DFT results

According to DFT-PBE, SnHfSr₂O₆ [P4/mmm] has a formation energy per atom of -2.80 eV atom⁻¹.
At the DFT-PBE level, Al₄Ga₄CoGd₂ [P4/mmm] (+2.4% shear, axes [110] and [001]) shows a mean nearest-neighbour (NN) spacing of 2.733 Å, a distance from cobalt to the closest atom in its first coordination shell of 2.472 Å and a d_max from Co to its first coordination shell of 2.510 Å.
According to DFT-PBEsol, manganese telluride [Cmcm] has a volume of 20.7 Å³/atom. Measurements on MnTe (P63/mmc) find a volume of 26.62 Å³/atom (diffraction).
According to PBE+D3(BJ), LuOI [P4/nmm] (+2% biaxial strain in the (001) plane, other dimensions held) has a total energy per atom referenced to zero strain of 8.653 meV atom⁻¹ and an average in-plane normal stress (+ tensile, − compressive) of 3.103 GPa.